VCu$_2$NaS$_4$ in P$\bar{4}$2m, ε_[110] = +2.4%, uniaxial
functional: r²SCAN
mean electron effective mass: 2.87 electron masses

InLaOSe$_2$ in P4/nmm
functional: r²SCAN
mean electron effective mass: 1.11 electron masses

CuAu-ordered InGaP2 in P-4m2, +2.4% biaxial strain in the (001) plane, other dimensions held
functional: LDA
mean electron effective mass: 0.05 electron masses
experiment: InGaP2 (alloy, F-43m): electron mass 0.092 m_e (film, optically detected cyclotron resonance)

C$_6$H$_8$I$_4$Hg$_2$N$_2$ in P$\bar{1}$
functional: LDA
mean electron effective mass: 1.03 electron masses

Zn$_5$BeS$_4$Te$_2$ in P3m1
functional: r²SCAN
mean electron effective mass: 0.19 electron masses

SiGeS$_4$ in I$\bar{4}$, -3% equibiaxial strain in (100)
functional: LDA
mean electron effective mass: 0.92 electron masses

KHg$_2$PSe$_4$ in I222
functional: rSCAN
mean electron effective mass: 0.14 electron masses

C$_5$H$_6$N$_2$O$_5$ in P$\bar{1}$, +1.2% equibiaxial strain in (001)
functional: rVV10
remark: doubtful
mean electron effective mass: 7.23 electron masses